First-principles data

compound  space group  method  result  experimental value
EuVO4 (europium orthovanadate)  I4_1/amd, No. 141  LDA  magnetic moment 1.00 Bohr magnetons per atom  -
perovskite potassium tantalate  -  B3LYP  volume 13.0 Å³ per atom  volume = 12.69 Å³/atom (298 K, diffraction)
La3Si2  P4/mbm  PBE  volume 28.0 Å³ per atom  -
β-K2SO4-type barium orthosilicate  -  PBE+D3  length of lattice vector a 7.502 Å; b-axis lattice constant 5.802 Å; lattice constant c 10.259 Å  a = 7.507, b = 5.811, c = 10.22 Å (powder XRD, on the paper's own axes)
rock-salt barium oxide  Fm-3m, No. 225  PBEsol  volume 20.7 Å³ per atom  -
Cr2GaC  P63/mmc  rVV10  volume 11.4 Å³ per atom  -
cubic sodium chlorate  -  HSE06  theoretical E_g 7.66 eV  -
orthorhombic arsenic pentoxide  -  r²SCAN+rVV10  theoretical smallest direct gap 2.67 eV  -